compound; space group; theory; remark; result; experiment
SnBr2; P6_3/m; r2SCAN+rVV10; -; "calculated density 4.85 g cm⁻³; decomposition energy ΔEd (compound minus competing phases) -208 meV/atom; atomisation energy per atom 2.97 eV atom⁻¹"; SnBr2 (Pnma): density = 4.923 g/cm³, cohesive energy = 193 kcal/mol (298 K)
Rb2CrI4; Cmce; r2SCAN+rVV10; -; formation enthalpy -1.22 eV atom⁻¹; -
SrSb2; P2_1/m; r2SCAN meta-GGA; -; "calculated density 5.64 g cm⁻³; decomposition energy ΔEd (compound minus competing phases) -3 meV/atom; atomisation energy per atom 3.10 eV atom⁻¹; total DOS at the Fermi energy 0.057 per eV per atom"; -
CsBrF2; R-3m; HSE06 hybrid DFT; -; calculated minimum vertical gap between the valence and conduction bands 4.97 eV; -
Ca2ThI6; P2_1/m; r2SCAN+rVV10; -; cell volume per atom 39.1 Å³/atom; -
GaBr; Fm-3m; r2SCAN+rVV10; -; cell volume per atom 29.7 Å³/atom; -
RuIrF6; R-3; r2SCAN+rVV10; -; "maximum atomic magnetic moment μ_max 0.62 Bohr magnetons; magnetization 0.12 T; energy of the lowest non-ferromagnetic order relative to the ferromagnetic state 0.2 meV per magnetic atom"; -
CoSe; R3m; r2SCAN meta-GGA; -; cell volume per atom 15.9 Å³/atom; CoSe (P63/mmc): volume = 15.12 Å³/atom (diffraction)
Sr2NiFeO6; Fm-3m; r2SCAN+U; -; formation enthalpy -1.99 eV atom⁻¹; -
FePdTeO6; P312; r2SCAN+U; -; total magnetic moment per atom 0.00 μ_B/atom; -
V2O2(CO3); C2/c; r2SCAN meta-GGA; -; "maximum atomic magnetic moment μ_max 1.52 Bohr magnetons; magnetization 0.60 T; magnitude of the spin polarization at the Fermi level 100 %; energy of the lowest non-ferromagnetic order relative to the ferromagnetic state 2 meV per magnetic atom"; -
FeTiF6; R-3; r2SCAN+rVV10; -; formation enthalpy -3.23 eV atom⁻¹; -
Tm2SiI2; R-3m; optB86b-vdW; 4f levels left out; "area-normalized exfoliation energy 17.4 meV/Å^2; monolayer ionization potential 4.58 eV; calculated bandgap difference ΔEg (isolated layer minus bulk crystal) 0.00 eV; vacuum-level shift from one side of a freestanding layer to the other 0.00 eV"; -
Tl2O; R-3m; rev-vdW-DF2; -; "calculated density 9.94 g cm⁻³; decomposition energy ΔEd (compound minus competing phases) -85 meV/atom"; density = 10.36 g/cm³ (rhombohedral)
Cu3Sn; P63/mmc; r2SCAN meta-GGA; -; cell volume per atom 14.1 Å³/atom; Cu3Sn (Cmcm): volume = 14.29 Å³/atom (293 K, diffraction)
MnFeVO4; Imma; r2SCAN meta-GGA; -; cell volume per atom 10.7 Å³/atom; -
Cs3SrAlSn3; Cmc2_1; r2SCAN meta-GGA; -; total magnetic moment per atom 0.00 μ_B/atom; -
Pb2Cu5O8; Imm2; r2SCAN meta-GGA; -; calculated minimum vertical gap between the valence and conduction bands 0.31 eV; -
CaFeVO5; P-1; r2SCAN+U; -; "maximum atomic magnetic moment μ_max 3.82 Bohr magnetons; magnetization 0.00 T; energy of the lowest non-ferromagnetic order relative to the ferromagnetic state -156 meV per magnetic atom"; -
NaO2; Pnnm; r2SCAN meta-GGA; -; calculated minimum vertical gap between the valence and conduction bands 0.77 eV; -
HfBe3B2; P6/mmm; DFT (PBE); -; cell volume per atom 9.1 Å³/atom; -
CdCl2-type NiI2; R-3m; r2SCAN+rVV10; -; "calculated density 5.92 g cm⁻³; decomposition energy ΔEd (compound minus competing phases) -180 meV/atom; atomisation energy per atom 2.94 eV atom⁻¹"; density = 5.834 g/cm³ (hexagonal), cohesive energy = 2.48 eV per atom (heats of formation)
Ni2FeAl; Fm-3m; r2SCAN meta-GGA; -; formation enthalpy -0.35 eV atom⁻¹; -
RbSrBi; P-62m; r2SCAN+rVV10; -; bulk modulus 20 GPa; -